crystal  symmetry  system  theory  remark  result  measured
Ba3SrSn4O12  Pmm2  +2.4% uniaxial strain along [100]  PBE  -  calculated direct band gap 1.171 eV  -
Ag2CoVO4  P2/c, monoclinic  -  r²SCAN  -  magnetic moment per atom 0.50 μ_B/atom  -
thortveitite-type Mg2As2O7  C2/m  -  SevenNet-0 (machine-learned potential)  -  atomic volume 12.3 Å3/atom  volume = 11.77 Å³/atom (diffraction)
Lu3LaB  Pm-3m, cubic  -  LDA  -  electronic density of states near the Fermi level (within about 0.2 eV) 1.171 states/eV per atom  -
Co2Cu2AlGaAs2  Pm  +1.2% biaxial strain in the (100) plane  PET-OMat-S (machine-learned potential)  -  atomic volume 14.2 Å3/atom  -
FeCo2Ni  P4/mmm, tetragonal  +1% biaxial (100) strain at constant perpendicular cell length  PBE  -  magnetic moment per atom 1.62 μ_B/atom  -
SnCdSe2  -  sheet  r²SCAN  -  calculated electronic band gap 1.75 eV  -
In6TeSSe4  -  sheet  GLLB-SC  -  calculated electronic band gap 2.58 eV  -
Sn4SSe7  -  sheet  PBEsol  doubtful  E_vac − E_CBM 5.39 eV  -
ScCN  C2/m, monoclinic  -  r2SCAN+SOC  doubtful: it includes the strain energy of another functional's geometry  ΔHf -0.72 eV atom⁻¹  -
α-Ga4GeO8  -  -  PBE+D3(BJ)  -  calculated direct band gap 2.033 eV  -
BiSbTe3  -  sheet  HSE06@PBE  -  E_vac − E_CBM 4.08 eV  -
A-type La2O3  -  (0001) plane strained biaxially by +1.5%  PBEsol  without LO-TO splitting  highest Γ-point phonon frequency 436 cm^-1  unstrained La2O3 (P-3m1): highest zone-centre phonon = 408 cm⁻¹ (single crystal, Raman spectroscopy)
Bi2RuFeO6  R3, rhombohedral  -  PET-OMat-S (machine-learned potential)  -  atomic volume 13.2 Å3/atom  -
Cu2In2SSe3  C2, monoclinic  -  PET-OMat-S (machine-learned potential)  -  atomic volume 24.4 Å3/atom  -
CdZn5S3Te3  P3m1, trigonal  -  PBE  doubtful: it includes the strain energy of another functional's geometry  ΔHf -0.51 eV atom⁻¹  -
willemite-II Si3N4  I-43d  -1% biaxial strain in the (001) plane  PBEsol  -  theoretical density 3.497 g/cm^3; mean nearest-neighbour (NN) spacing 1.741 angstrom; d_min(Si–first shell) 1.741 angstrom; maximum distance from Si to its first-shell neighbors 1.744 angstrom; lattice strain Δd/d0 of the (001) planes 1.104 %  unstrained Si3N4 (β, P63/m): density = 3.2 g/cm³ (whisker)
Ga2TeSe  P-6m2, hexagonal  (0001) plane strained biaxially by -3%  PET-OMat-S+D3(BJ) (machine-learned potential)  -  strain energy per atom 15.61 meV/atom; mean in-plane stress σ∥ (positive = tensile) -3.231 GPa  -
WMoSe4  -  sheet, +4% biaxial strain in its plane  GFN1-xTB (tight binding)  -  minimum optical phonon frequency ω_min at the Γ point (imaginary modes negative) 82.22 cm^-1  -
Ta3NbO10  Pm  -0.5% uniaxial strain along [010]  MACE-MPA-0 (machine-learned potential)  -  atomic volume 14.2 Å3/atom  -
WHfS2Se2  P-6m2, hexagonal  in the unit cell of WMoS2Se2  PBE+D3(BJ)  -  electronic density of states near the Fermi level (within about 0.2 eV) 0.341 states/eV per atom  -
YMoSe3  P3m1, trigonal  (0001) plane strained biaxially by +3.6%  LDA  -  magnetic moment per atom 0.21 μ_B/atom  -
Ti4Ga2CN  P-3m1, trigonal  -  r²SCAN  -  calculated electronic band gap 0.00 eV  -
MoVS2Se2  P-6m2  -  SCAN  -  magnetic moment per atom 0.17 μ_B/atom  -
CoNiGeSi  Pmc21, orthorhombic  under uniaxial strain of -4.5% in the [100] direction  LDA  -  atomic volume 11.9 Å3/atom  -
YScSi2O7  C2, monoclinic  +1.5% biaxial (001) strain at constant perpendicular cell length  PBE  -  strain energy per atom 5.215 meV/atom; mean in-plane stress σ∥ (positive = tensile) 4.730 GPa  -
Zn8S7Se  P3m1  -  PBEsol  -  a-axis lattice constant 3.812 angstrom; lattice parameter c 24.94 angstrom; theoretical density 4.372 g/cm^3; mean nearest-neighbour (NN) spacing 2.326 angstrom; d_min(Se–first shell) 2.392 angstrom; maximum distance from Se to its first-shell neighbors 2.437 angstrom  -
BaSrNb2O6  P4/mmm  -  PBE  -  ΔHf -2.85 eV atom⁻¹  -
WSiC2  P-4m2  -  PBEsol  -  bulk modulus 223 GPa  -
Au4C3  R-3m, rhombohedral  -  PBE  -  atomic volume 14.9 Å3/atom  -
ZrHfSi2  Pmmn, orthorhombic  -  PBE  -  atomic volume 18.1 Å3/atom  -
Ca3BN3  P4/mmm  +2.25% uniaxial strain along [100]  LDA  doubtful  hole effective mass mh* harmonically averaged over directions 0.608 m_0  -